SrPbTi2O6 (P4mm) by GGA-PBEsol => E_f -2.8 eV atom⁻¹
MnPtPdNi5 (Pmmm) by LDA => DOS within ~0.2 eV of E_F 1.585 states/eV per atom, degree of spin polarisation around E_F -33.28 %, largest single-site spin moment (m_max) 3.108 Bohr magnetons
CuAlO2 (R3m), at 1.5 GPa by CHGNet 0.3.0 (machine-learned potential) => volume 11 Å³ per atom; vs experimental value: CuAlO2 (R-3m) at ambient pressure: volume = 10.04 Å³/atom (diffraction)
Ga4S3Se3 (P2/m) by PBE+D3(BJ) => volume 20 Å³ per atom
K2MgH4 (I4/mmm) by AM05 => minimum optical phonon frequency ω_min at the Γ point (imaginary modes negative) 108.0 1/cm, ε_∞ (isotropic average) 3.237, zero-frequency electronic refractive index (directional average) 1.799, linear birefringence (e-ray index minus o-ray index) -0.036
TaW3 (Pm-3n), +2% biaxial strain in the (110) plane, other dimensions held by PET-OMAD-S (machine-learned potential) => energy difference ΔE with respect to the unstrained lattice 23.62 meV/atom, average in-plane stress (tensile positive) 11.01 GPa
TaW4Ti3 (Cmmm) by GGA-PBE => volume 17 Å³ per atom
Sc2Ni2N3Br3 (P-6m2) by PET-OMat-S (machine-learned potential) (remark: without LO-TO splitting) => highest optical phonon frequency at Γ 425 1/cm
ordered Mg0.5Cd0.5S0.25Se0.25Te0.5 (Pmm2) by r²SCAN => calculated smallest direct gap 1.607 eV
Pt2CuAl (P4/mmm), uniaxial strain ε = +3% along [110] by LDA (remark: doubtful) => mean lateral strain ε_lat -0.982 %
ordered In0.5Al0.5Sb (P-4m2) by GGA-PBEsol => Voigt–Reuss–Hill shear modulus 24.53 GPa, E_VRH 62.95 GPa, second-order elastic constant C11 86.37 GPa, second-order elastic constant C12 22.38 GPa, second-order elastic constant C13 37.12 GPa
InAlO3 (P6_3/mmc) by MACE-MPA-0 (machine-learned potential) => E_f -2.4 eV atom⁻¹
CaMnO2 (I4_1/amd) by GGA-PBE (remark: without LO-TO splitting) => highest optical phonon frequency at Γ 463 1/cm
B19 TiPt (Pmma) by GGA-PBE => E_f -0.9 eV atom⁻¹
ordered Ge0.125Si0.875 (Amm2), uniaxial strain ε = +1% along [001] by GFN1-xTB (tight binding) => energy difference ΔE with respect to the unstrained lattice 0.597 meV/atom, uniaxial normal stress (compression negative) 0.875 GPa
Ge-I by GGA-PBEsol => mean NN distance 2.456 Å, unit-cell edge length a 5.673 Å, mean Ge-site bond distance (CN = 4) 2.456 Å; vs experimental value: a = 5.657 Å (300 K)
KAlHf2O6 (P4/mmm) by LDA (remark: doubtful: it includes the strain energy of another functional's geometry) => E_f -2.9 eV atom⁻¹
WVO4 (Cmmm) by GGA-PBEsol => DOS within ~0.2 eV of E_F 0.500 states/eV per atom, degree of spin polarisation around E_F 47.66 %, largest single-site spin moment (m_max) 1.574 Bohr magnetons
Zr2GeO6 (P-3m1) by r²SCAN => electron effective mass m* 1.35 m_0
calcite-type MgCO3 by GGA-PBE => volume 10 Å³ per atom; vs experimental value: volume = 9.32 Å³/atom (diffraction)
TaRuCN (R3m) by GGA-PBEsol (remark: doubtful: the gap is so narrow that the bands may be inverted) => electron effective mass m* 0.57 m_0
BaSb2Te4, isolated sheet by r²SCAN => mean in-plane stiffness (2D Young's modulus) 64.22 N/m
KInBr2 (P-3m1) by GGA-PBE => E_f -1.3 eV atom⁻¹
ordered ScIn0.5Ga0.5S3 (Cm) by LDA => direction-averaged hole mass m_h (harmonic mean) 0.650 m_0
ordered Al0.5In0.5GaS3 (R3), under biaxial strain of -1.2% in the (0001) plane by GGA-PBEsol => direction-averaged hole mass m_h (harmonic mean) 0.584 m_0, energy difference ΔE with respect to the unstrained lattice 3.525 meV/atom, average in-plane stress (tensile positive) -2.407 GPa
Rb2PtH6 (Fm-3m), on the lattice of Cs2PtH6 by GGA-PBEsol => total (electronic + ionic) dielectric constant 8
HfMoS4 (P-6m2) by optB88-vdW => E_f -1.4 eV atom⁻¹
Cs2LiLuCl6 (R-3m), uniaxial strain ε = +1.2% along [11-20] by GGA-PBE => electron effective mass m* 1.22 m_0
HfSSe (P3m1), uniaxial strain ε = +1.5% along [1-100] by PBE+D3(BJ) => unit-cell edge length a 3.695 Å, c-axis length 5.910 Å, mass density 6.943 g/cm³, mean NN distance 2.580 Å, minimum first-shell coordination distance d_min of S 2.535 Å, longest S–neighbour distance in the first coordination sphere 2.546 Å
Sn4C3Ge (Amm2) by MACE-MPA-0 (machine-learned potential) => bulk modulus B 114 GPa
D022 TaAl3 (I4/mmm) by optB88-vdW => DOS within ~0.2 eV of E_F 0.155 states/eV per atom, Fermi-surface average of v_F 3.350 10⁵ m/s
CuAu-ordered In0.5Ga0.5P (P-4m2) by HSE06@PBE => calculated smallest direct gap 1.483 eV; vs experimental value: In0.5Ga0.5P (alloy, F-43m): band gap = 1.85 eV (direct)